Compound, Symmetry, System, Functional, Remark, E_vac − E_VBM [eV], experimental value
ferroelectric lithium metaniobate(11-20), -, 5.1 Å film, AM05, -, 6.1, -
Sn2Ge2SSe3, Pm, "nanosheet, 2 layers", LDA, doubtful, 3.6, -
monoclinic hafnium(IV) oxide(010), P21/c, 10.4 Å film, RPBE, -, 3.5, -
SnO, Pmn21, "sheet, 3 layers", HSE06@PBE, -, 5.7, "SnO (P4/nmm): ionisation energy 4.65 eV (film, p-type, measured in air, photoelectron spectroscopy in air)"
tolbachite (CuCl2), C2/m, "sheet, 1 layer", PBE+D3(BJ), -, 6.6, -
BeZn2S2Se(11-20), P3m1, 5.6 Å film, r²SCAN, -, 6.2, -
zinc blende aluminium nitride(110), -, 9.3 Å film, PBE, -, 5.7, "AlN (P63mc): ionisation energy 9.5 eV (air-exposed epitaxial film, unchanged after sputter and anneal, synchrotron ARUPS)"
barium monosulfide(11-20), P63/mmc, 6.6 Å film, WC, -, 3.4, "BaS (cubic, Fm-3m): ionisation energy 4.9 eV (298 K, photoelectric threshold)"
orthorhombic disilver sulfate(010), Fddd, 14.2 Å film, LDA, -, 6.3, -
wurtzite gallium monoarsenide(11-20), P63mc, 6.0 Å film, PBE+D3, -, 5.3, GaAs (F-43m): ionisation energy 5.56 eV
CsRbO2, Imm2, "(100) surface, 6.3 Å film", PBE+D3, -, 1.9, -
Cs2SnI6, Fm-3m, "(111) surface, 13.3 Å film", HSE03, -, 6.2, "Cs2SnI6 (Fm-3m): ionisation energy 5.94 eV (powder, 300 K, UPS)"